First-principles data

Task: estimate the HSEsol result for trigonal MgSnN2 (magnesium tin nitride) (P3m1) (at the lattice parameters of MgGeN2).
Answer: calculated Eg^dir 1.322 eV
In the lab, unstrained MgSnN2 (alloy, Fm-3m) shows a band gap of 2.3 eV.

Q: What does RPBE give for rhombohedral Ge3Si2 (R3m)?
A: The calculated Eg^dir is 0.557 eV.

Task: estimate the WC result for rhombohedral MgZnO2 (R-3m).
Answer: calculated Eg^dir 2.674 eV
Experimentally, MgZnO2 (alloy, P63mc) has a band gap of 4.5 eV (film).

Q: What does GW (G₀W₀@PBE) give for orthorhombic Li5PS4Cl2 (Amm2) (+1.5% [010] uniaxial strain)?
A: The calculated Eg^dir is 4.805 eV.

Task: estimate the LDA result for monoclinic Sc3In2Al3N8 (Cm) (ordering with Cm symmetry, 67% of pairs unlike).
Answer: calculated Eg^dir 1.911 eV

Task: estimate the r²SCAN result for tetragonal NaCuO (I4/mmm) (under biaxial strain of -4.5% in the (100) plane).
Answer: calculated Eg^dir 1.523 eV

Q: What does HSE06@PBE give for Al2SeS (P-6m2) (+2.25% biaxial strain in the (0001) plane)?
A: The calculated Eg^dir is 2.718 eV.

Q: What does PBE give for a two-dimensional crystal of W2Se3S (+1% in-plane biaxial strain)?
A: The calculated Eg^dir is 1.474 eV.

Task: estimate the PBE result for a sheet of Pb2SSe (+0.5% biaxial strain in its plane).
Answer: calculated Eg^dir 1.461 eV

Q: What does HSE03 give for ScGe2SbTe5 (P3m1) (-1.5% biaxial strain in the (0001) plane)?
A: The calculated Eg^dir is 0.587 eV.

Task: estimate the PBE+D3(BJ) result for tetragonal SrHBr (strontium hydride bromide) (P4/nmm).
Answer: calculated Eg^dir 3.689 eV

Q: What does HSE06@PBE give for Sr2HfPbO6 (I4/m)?
A: The calculated Eg^dir is 4.169 eV.

Task: estimate the HSE06+D3(BJ) result for a sheet of SrBi2Se4.
Answer: calculated Eg^dir 2.190 eV

Task: estimate the rev-vdW-DF2 result for hexagonal GeZnSSe (P-6m2) (at the lattice parameters of SnZnSSe) (remark: doubtful: the gap is so narrow that the bands may be crossed or inverted).
Answer: calculated Eg^dir 0.181 eV

Q: What does HSE06@PBE give for triclinic Se5S (P1) (-2% [001] uniaxial strain)?
A: The calculated Eg^dir is 1.970 eV.

Task: estimate the HSE06 result for rhombohedral ScAlO3 (scandium orthoaluminate) (R3c) (+2% [1-100] uniaxial strain).
Answer: calculated Eg^dir 6.732 eV

Q: What does HSE06@PBE give for Cd8SSe7 (Pm) (+2.25% shear strain between [100] and [001])?
A: The calculated Eg^dir is 1.492 eV.

Task: estimate the PBE0 result for rhombohedral AlGaO3 (R3c) (under biaxial strain of +3.6% in the (0001) plane).
Answer: calculated Eg^dir 5.946 eV
Experiment gives AlGaO3 (alloy, R-3c) a band gap of 6.45 eV (film, XPS energy-loss onset).

Task: estimate the GLLB-SC result for In2Ga4ScAlSe12 (P1) (+1.5% biaxial strain in the (010) plane, other dimensions held).
Answer: calculated Eg^dir 1.324 eV

Task: estimate the rev-vdW-DF2 result for monoclinic ZrPtS4 (P2/m).
Answer: calculated Eg^dir 0.813 eV

Task: estimate the PBE0 result for trigonal Ga2InAlAs4 (P3m1).
Answer: calculated Eg^dir 1.327 eV

Task: estimate the PBEsol result for LaYAl2O6 (I-42m) (+1.6% uniaxial strain along [100], other dimensions held).
Answer: calculated Eg^dir 3.624 eV

Q: What does PBE give for orthorhombic CsPbIClBr (Pmmm) (+4.5% shear, axes [010] and [100])?
A: The calculated Eg^dir is 1.604 eV.

Q: What does SCAN give for monoclinic Rb2N2O3S3 (Pm)?
A: The calculated Eg^dir is 1.451 eV.

Q: What does HSE06 give for trigonal InGa3P4 (P3m1)?
A: The calculated Eg^dir is 1.628 eV.

Task: estimate the GFN1-xTB (tight binding) result for trigonal TiSi3C4 (P3m1) (3 GPa).
Answer: calculated Eg^dir 0.482 eV

Task: estimate the GW (G₀W₀@PBE) result for wurtzite aluminium antimonide.
Answer: calculated Eg^dir 1.733 eV
In the lab, AlSb (F-43m) shows a smallest direct gap of 2.22 eV (300 K, optical).

Task: estimate the LDA result for rhombohedral lanthanum aluminium oxide.
Answer: calculated Eg^dir 3.915 eV
In the lab, it shows a band gap of 5.6 eV (single crystal, optical measurement).

Task: estimate the HSE06 result for orthorhombic Ga2TeS (Fmmm) (1.5 GPa).
Answer: calculated Eg^dir 0.162 eV

Q: What does PBE+D3(BJ) give for 3C-SiC (F-43m)?
A: The calculated Eg^dir is 4.550 eV.
In the lab, SiC (F-43m) shows a smallest direct gap of 6.0 eV (3C, 298 K).

Q: What does B3PW91 give for trigonal Al3NP2 (P3m1) (at the lattice parameters of Ga3NP2)?
A: The calculated Eg^dir is 1.294 eV.

Q: What does GW (G₀W₀@PBE) give for wurtzite aluminium arsenide (ε_biax = -3% in the (10-10) plane, all other strains zero)?
A: The calculated Eg^dir is 2.535 eV.
Experiment gives unstrained AlAs (zincblende, F-43m) a smallest direct gap of 3.14 eV (300 K, transmission).